Ba3NiO4 (space group R-3c)
functional: BEEF-vdW
largest spin moment on one atom: 1.267 μB

CuGeU (space group #187), (11-20) face, 4.1 Å thick film
functional: LDA+SOC
remark: doubtful: differences from other cells or methods may come from unequal k-meshes, smearings or other settings
largest spin moment on one atom: 1.526 μB
largest orbital moment on one atom, in size: 2.141 μB

CoF3Na (space group #63), (110) face, 11.4 Å thick film
functional: DFT (r2SCAN)
largest spin moment on one atom: 2.687 μB

BaGa3Mn (space group #123)
functional: GAM
largest spin moment on one atom: 2.696 μB

Cl2Cs2F4Hf (space group #12), neutral chlorine monovacancy, supercell size: 36 atoms
functional: DFT (r2SCAN)
remark: doubtful: differences from other cells or methods may come from unequal k-meshes, smearings or other settings
largest spin moment on one atom: 0.133 μB

Co2Ge3O8 (space group #12)
functional: optPBE-vdW
largest spin moment on one atom: 2.577 μB

h-yttrium indium oxide, molybdenum-for-indium substitution, 1 out of 6
functional: DFT (r2SCAN)
remark: doubtful: the result may have an error that comes from the set-up or the analysis
largest spin moment on one atom: 0.555 μB

Ge3O8Zn2, (100) film, around 10 Å in thickness, indices relative to the ordered structure's axes, outermost Zn exchanged for Cu
functional: HSE12s
largest spin moment on one atom: 0.831 μB

Cl2CoO8 (space group #148)
functional: DFT (LDA)
largest spin moment on one atom: 2.545 μB

CoH3Lu (space group #63), (100) face, 3.5 Å thick film
functional: HSEsol
largest spin moment on one atom: 1.084 μB

AgCuF3 (space group #62), (001) face, 5.5 Å thick film
functional: hybrid DFT (HSE06)
remark: doubtful
largest spin moment on one atom: 0.823 μB

BFeSr (space group #129), (100) face, 3.7 Å thick film
functional: DFT (PBEsol)
remark: doubtful
largest spin moment on one atom: 0.170 μB

Al2MnV (space group #216), (110) face, 4.1 Å thick film
functional: DFT (LDA)
remark: doubtful
largest spin moment on one atom: 3.307 μB

copper selenate (space group #62)
functional: HISS
largest spin moment on one atom: 0.830 μB
lab value: ordered moment 0.9 μB (for Cu, 7.2 K)

vanadyl molybdate (space group #85)
functional: hybrid DFT (HSE06)
largest spin moment on one atom: 0.970 μB
lab value: ordered moment 0.41 μB (for V, 2 K, neutron powder diffraction)

AgBi2O6Ru (space group #146)
functional: N12
remark: doubtful: the moment doesn't fit the electron count, so bands are partly filled on this k-mesh
largest spin moment on one atom: 0.783 μB